Simulation summary

At the PBE level, åkermanite (dicalcium magnesium disilicate) shows a static dielectric constant of 12.9. Experiment gives it a static permittivity of 11.7 (in the basal plane, 295 K, capacitance). At the AM05 level, CsGeSe4Sm (P212121) shows a formation energy of -1.16 eV/atom. At the optB88-vdW level, TmAu2 intermetallic (I4/mmm) shows a lattice constant a of 3.694 Å and a lattice constant c of 8.972 Å. Measurements on it find a = 3.648, c = 8.9 Å (MoSi2 type). At the PBE level, HgCl2 (mercury(II) chloride) (Pnma) (remark: it relaxed far from the starting structure) shows a lattice constant a of 14.221 Å, a lattice constant b of 6.783 Å and a lattice constant c of 4.234 Å. Experimentally, it has a = 12.735, b = 5.963, c = 4.325 Å (diffraction, on the paper's own axes). According to revPBE+D3, K4Nb6O17 (tetrapotassium hexaniobate) (Pna21) has a volume of 15.7 Å³/atom. When K4Nb6O17 (Pna21) is measured, the volume is 15.55 Å³/atom (diffraction). According to MS2, cubic vanadium nitride has a spin moment of V of 1.08 μB. At the HSE06+D3 level, jalpaite (Ag3CuS2) shows a calculated band gap of 0.77 eV. In the lab, Ag3CuS2 (I41/amd) shows a band gap of 1.05 eV (tetragonal, 298 K, direct, approximate value). According to r²SCAN+D4, YNiC2 (yttrium nickel carbide) (Amm2) has a volume of 12.0 Å³/atom. At the r²SCAN+D4 level, Cu4O3 (copper oxide) (I41/amd) shows a formation energy of -0.65 eV/atom. At the PBE0 level, FeSi-type GeRu shows a volume of 14.1 Å³/atom. According to r²SCAN, at 300 K with vibrations, zinc-blende aluminum arsenide has a volume of 23.0 Å³/atom. As measured, it has a volume of 22.67 Å³/atom (diffraction). At the HSEsol level, demicheleite-(Br) (bismuth sulfobromide) shows a volume of 27.1 Å³/atom. Measurements on it find a volume of 26.00 Å³/atom (diffraction). At the RPBE level, ErVO4 (erbium orthovanadate) (I41/amd) shows an elastic constant C33 of 280 GPa, an elastic constant C44 of 43.2 GPa and an elastic constant C66 of 21.4 GPa. Experimentally, ErVO4 (I41/amd) has a C33 of 313 GPa (Brillouin scattering), a C44 of 50.1 GPa (Brillouin scattering) and a C66 of 17.7 GPa (Brillouin scattering). At the rev-vdW-DF2 level, PbFCl-type lanthanum oxychloride shows a volume of 19.3 Å³/atom. In the lab, LaOCl (P4/nmm) shows a volume of 19.47 Å³/atom (293 K, diffraction). According to PBE+U, Rb2AgVS4 (rubidium silver vanadium sulfide) (Fddd) has a lattice constant a of 5.862 Å, a lattice constant b of 13.736 Å and a lattice constant c of 23.739 Å. In experiments on it, a = 5.82, b = 13.359, c = 23.184 Å (diffraction, on the paper's own axes). At the revTPSS level, alpha-NiS (P63/mmc) shows a spin moment of Ni of 0.85 μB. In experiments on it, the ordered moment is 1.5 μB (B8 (NiAs type), for Ni, at 0 K). At the rev-vdW-DF2 level, siderite (iron carbonate) (remark: in its own antiferromagnetic order) shows a net magnetic moment of 0.00 μB/atom. According to optB86b-vdW, NaAsSe2 (Pbca) has a calculated band gap of 0.99 eV. As measured, NaAsSe2 (gamma, monoclinic Pc) has a band gap of 1.87 eV (powder, 300 K, diffuse reflectance). At the r²SCAN+rVV10 level, AlB2-type zirconium diboride shows a formation energy of -1.08 eV/atom. When it is measured, the formation enthalpy is -322.6 kJ/mol (single crystal, 298.15 K, recommended value). At the r2SCAN level, AlH3 (R-3c) shows a formation energy of -0.07 eV/atom. As measured, it has a formation enthalpy of -11.4 kJ/mol, or -0.0295 eV/atom (hexagonal, 298 K). According to revTPSS, benitoite (BaO9Si3Ti) has a formation energy of -2.99 eV/atom. According to HSE06, Ag2I4MoO14 (C2/c) has a calculated least direct gap of 3.68 eV. At the RPBE level, γ-titanium aluminide shows a spin moment of Ti of 0.00 μB. According to LDA, monoclinic CuF2 (P21/c) has a formation energy of -1.64 eV/atom. Experimentally, it has a formation enthalpy of -543 kJ/mol (298 K). At the rVV10 level, layered perovskite distrontium ruthenate shows a calculated band gap of 0.00 eV. At the QSGW level, forsterite (magnesium orthosilicate) (on the r2SCAN structure) shows a calculated least direct gap of 9.97 eV. In experiments on it, the optical gap is 7.5 eV (forsterite, single crystal, onset of absorption, possibly excitonic, band gap may be higher, optical transmission). At the MS2 level, CsLiSO4 (lithium cesium sulfate) (Pnma) shows a lattice constant a of 8.731 Å, a lattice constant b of 5.446 Å and a lattice constant c of 9.549 Å. Experimentally, CsLiSO4 (Pnma) has a = 8.82, b = 5.456, c = 9.456 Å (diffraction, on the paper's own axes). According to vdW-DF-cx, CsTmZnTe3 (cesium thulium zinc telluride) (Cmcm) has a formation energy of -1.09 eV/atom. At the r²SCANh, Reuss's bound, as under hydrostatic pressure level, clinopyroxene CaFeO6Si2 shows a bulk modulus of 115 GPa. In the lab, it shows a bulk modulus of 120 GPa (hedenbergite). According to revPBE, hexagonal yttrium indium oxide (P63cm) has a static dielectric constant of 15.0. As measured, YInO3 (P63cm) has a static permittivity of 10 (hexagonal, 298 K, impedance analysis). At the HSE06+D3 level, zinc-blende GaP (F-43m) shows a bulk modulus of 95 GPa. In experiments on GaP (F-43m), the bulk modulus is 88.2 GPa (300 K, from measured elastic constants). According to r2SCAN, La10OSe14 (I41/acd) has a volume of 27.1 Å³/atom. In experiments on it, the volume is 26.52 Å³/atom (153 K, diffraction).